Computed values

LDA gives Ga3P2As (P3m1) (+3% biaxial strain in the (0001) plane) a theoretical smallest direct gap of 0.584 eV.
DD-r2SCANH predicts that ilmenite-type ZnSnO3 (R-3) (+3% biaxial strain in the (0001) plane, other dimensions held) has a theoretical smallest direct gap of 3.941 eV. In experiments on unstrained ZnSnO3 (R-3), the optical gap is 3.7 eV (at an unstated temperature, by optical absorption).
PBE0 gives aluminum nitride (AlN) (sheared by +1.5% between the [0001] and [11̄00] axes) a theoretical smallest direct gap of 6.496 eV. Measurements on unstrained AlN (adamantine, P63mc) find a band gap of 6.2 eV (300 K).
DD-RSH-CAM gives ZrO2 (P42/nmc) a theoretical smallest direct gap of 6.718 eV. As measured, ZrO2 (tetragonal, P42/nmc) has a smallest direct gap of 5.87 eV (film, nanostructure, 5 nm layers in Al2O3 nanolaminate, Al2O3 absorption subtracted, optical transmission and reflection).
PBEsol gives LiBeAs (P4/nmm) (+3% biaxial strain in the (100) plane) a theoretical smallest direct gap of 1.026 eV.
TM gives ScGaAl₂N₄ (Cmmm, No. 65) a theoretical smallest direct gap of 2.326 eV.
HSE06 predicts that Ge3N4 (P31c) (-2.4% uniaxial strain along [11-20]) has a theoretical smallest direct gap of 4.009 eV.
r2SCANh predicts that Rb2SeCl4IBr (I4mm) has a theoretical smallest direct gap of 2.882 eV.
PBE0 gives In₂CS (P4̄m2, No. 115) a theoretical smallest direct gap of 1.849 eV.
r2SCAN gives SrClBr (P4/nmm, No. 129) a theoretical smallest direct gap of 5.016 eV.
HSE06 gives HfSi₃CGe₃ (R3m, No. 160) a theoretical smallest direct gap of 1.681 eV.
DD-r2SCANH predicts that P (R-3m) (at 2 GPa) has a theoretical smallest direct gap of 3.385 eV. Experimentally, P (orthorhombic layered black phosphorus, Cmce) at ambient pressure has a band gap of 0.3 eV (electrical measurements).
HSE06 gives GaAlB₂Sb₄ (Pmm2, No. 25) (+3% biaxial strain parallel to (001)) a theoretical smallest direct gap of 0.466 eV, an energy relative to the unstrained cell of 17.34 meV/atom and a mean in-plane stress, positive in tension of 3.763 GPa.
PBEsol+D3(BJ) gives B₂NP (P4̄m2, No. 115) (+1.5% biaxial strain parallel to (110)) a theoretical smallest direct gap of 1.143 eV.
SCAN0 predicts that β-CuCNS (P6₃mc, No. 186) (+1% biaxial strain parallel to (101̄0)) has a theoretical smallest direct gap of 4.500 eV. When CuCNS (rhombohedral beta-CuCNS, R3m) is measured, the smallest direct gap is 3.84 eV (film, UV-vis absorption).
HSE12 predicts that GaAlS₂Se (Cm, No. 8) has a theoretical smallest direct gap of 3.469 eV, a hole mass (harmonic mean over directions) of 0.971 m_e, a shear modulus (Hill average) of 22.49 GPa, a Young's modulus (Hill average) of 54.68 GPa, a Poisson's ratio (Hill average) of 0.216 and a longitudinal speed of sound in a polycrystal of 4.255 km/s.